{"formula": "PtPdSe2S2", "sg": "P2_1", "xc": "rev-vdW-DF2", "heat of formation [eV/atom]": -0.3}
{"formula": "rutile GeO2", "sg": "P4_2/mnm", "case": "+1.6% biaxial strain in the (001) plane", "experimental value": "unstrained GeO2 (P42/mnm): volume 9.22 Å³/atom (diffraction)", "xc": "rigid-ion Morse (force field)", "V/N [A^3/atom]": 10}
{"formula": "BN", "sg": "P-6m2", "experimental value": "BN (hexagonal, AA' stacking, P63/mmc): highest zone-centre phonon 1366 cm⁻¹ (Raman spectroscopy)", "xc": "vdW-DF-cx", "remark": "without LO-TO splitting", "ω_max(Γ) [cm^-1]": 1392}
{"formula": "Ti2AgCu", "sg": "P4mm", "xc": "DFT (PBE)", "min. optical phonon freq. at Γ (imag. as negative) [cm^-1]": 144.0}
{"formula": "B2 AlCo", "sg": "Pm-3m", "experimental value": "Debye temperature 630 K (calorimetric, adiabatic low-temperature calorimetry)", "xc": "DFT (PBEsol)", "elastic stiffness constant C44 [GPa]": 152.9, "Poisson's ratio ν_H in the Hill approximation": 0.249, "longitudinal wave velocity of the polycrystalline aggregate [km/s]": 7.477, "polycrystalline shear wave velocity [km/s]": 4.322, "Debye temperature Θ_D from the average sound velocity [K]": 635.9}
{"formula": "α-MoB2", "sg": "P6/mmm", "experimental value": "a = 3.06 Å (hexagonal), density 7.78 g/cm³ (AlB2 type, X-ray density)", "xc": "DFT (PBEsol)", "cell parameter a [angstrom]": 3.017, "lattice constant c [angstrom]": 3.283, "volumetric mass density [g/cm³]": 7.546, "average nearest-neighbor distance [angstrom]": 1.959, "shortest bond length from B to its first coordination sphere [angstrom]": 1.742, "longest center-to-vertex distance in the B coordination polyhedron [angstrom]": 1.742}
{"formula": "Li7TaO6", "sg": "R3", "case": "-0.5% uniaxial strain along [0001]", "xc": "r2SCAN meta-GGA", "theoretical energy gap [eV]": 5.0}
{"formula": "CaTiO3", "sg": "Pm-3m", "case": "on the lattice of SrTiO3", "experimental value": "unstrained CaTiO3 (orthorhombic perovskite, Pnma): smallest direct gap 3.5 eV (Gamma-Gamma, approximate)", "xc": "DFT-LDA", "theoretical minimum direct band gap [eV]": 2.181}
{"formula": "Ba2TiSnO6", "sg": "Pmm2", "case": "+0.5% uniaxial strain along [001]", "xc": "DFT (PBE)", "cell parameter a [angstrom]": 4.097, "b-axis lattice constant [angstrom]": 8.144, "lattice constant c [angstrom]": 4.200, "volumetric mass density [g/cm³]": 6.366, "average nearest-neighbor distance [angstrom]": 2.153, "shortest bond length from O to its first coordination sphere [angstrom]": 1.822}
{"formula": "Ba2TiReO6", "sg": "Fm-3m", "xc": "r2SCAN meta-GGA", "net spin moment [μB/atom]": 0.2}
{"formula": "MgFeO3", "sg": "R-3", "case": "-1% biaxial strain in the (0001) plane", "xc": "DFT (PBE)", "degree of spin polarisation around E_F [%]": -100, "maximum spin magnetic moment on a single atom [μ_B]": 1.602, "strain-induced change in total energy [meV per atom]": 2.029, "mean in-plane stress σ_∥ (positive = tensile) [GPa]": -3.586}
{"formula": "NiPd", "sg": "P-3m1", "case": "-2.25% uniaxial strain along [1-100]", "xc": "DFT-LDA", "near-Fermi-level density of states (DOS, window half-width ≈ 0.2 eV) [states/eV per atom]": 2.033, "⟨v_F⟩ [10⁵ m/s]": 1.966, "degree of spin polarisation around E_F [%]": -74.36, "maximum spin magnetic moment on a single atom [μ_B]": 0.789}
{"formula": "ordered AlAs0.5P0.5", "sg": "P3m1", "xc": "DFT (PBEsol)", "V/N [A^3/atom]": 22}
{"formula": "ZrSi2N4", "sg": "P21/m", "xc": "GFN1-xTB (tight binding)", "V/N [A^3/atom]": 13}
{"formula": "ordered Mg0.25Hg0.75Se0.5Te0.5", "sg": "P3m1", "xc": "PET-OMat-S (machine-learned potential)", "VRH shear modulus G [GPa]": 12.87, "modulus of elasticity (Hill average) [GPa]": 34.57, "elastic stiffness constant C11 [GPa]": 55.67, "elastic stiffness constant C12 [GPa]": 30.58, "elastic stiffness constant C13 [GPa]": 24.69, "elastic stiffness constant C33 [GPa]": 59.98}
{"formula": "Ru4Ge3Si", "sg": "R3", "case": "+2% biaxial strain in the (11-20) plane", "xc": "HSE06 hybrid DFT", "remark": "doubtful: the step to a band edge, which was taken from another method's bands, may not hold here", "theoretical minimum direct band gap [eV]": 0.597}
{"formula": "ZrTi3Si4", "sg": "Pmm2", "xc": "WC", "remark": "doubtful: it includes the strain energy of another functional's geometry", "heat of formation [eV/atom]": -0.6}
{"formula": "W2Cr", "sg": "P-3m1", "xc": "WC+SOC", "remark": "doubtful", "⟨v_F⟩ [10⁵ m/s]": 4.575}
{"formula": "HgFeAl4Se8", "sg": "F-43m", "case": "+0.75% biaxial strain in the (001) plane", "xc": "PET-OMat-S+D3(BJ) (machine-learned potential)", "strain-induced change in total energy [meV per atom]": 0.559, "mean in-plane stress σ_∥ (positive = tensile) [GPa]": 0.505}
{"formula": "CoAg", "sg": "P63/mmc", "xc": "r2SCAN meta-GGA", "V/N [A^3/atom]": 14}
{"formula": "SrPt2As2", "sg": "P4/nmm", "xc": "BLYP", "near-Fermi-level density of states (DOS, window half-width ≈ 0.2 eV) [states/eV per atom]": 0.563}
{"formula": "PbSiCl6", "sg": "P312", "xc": "MACE-MPA-0+D3(BJ) (machine-learned potential)", "elastic stiffness constant C11 [GPa]": 18.11, "elastic stiffness constant C12 [GPa]": 18.47, "elastic stiffness constant C13 [GPa]": 2.87, "elastic stiffness constant C33 [GPa]": 20.71, "elastic stiffness constant C44 [GPa]": 0.88}
{"formula": "ordered Sn0.0625Ge0.0625Si0.875", "sg": "P-42m", "case": "+3% uniaxial strain along [001]", "xc": "r2SCAN meta-GGA", "strain-induced change in total energy [meV per atom]": 7.581, "uniaxial tensile stress (negative in compression) [GPa]": 3.906}
{"formula": "NbMo2N3", "sg": "P6_3/mmc", "xc": "DFT-LDA", "near-Fermi-level density of states (DOS, window half-width ≈ 0.4 eV) [states/eV per atom]": 0.447}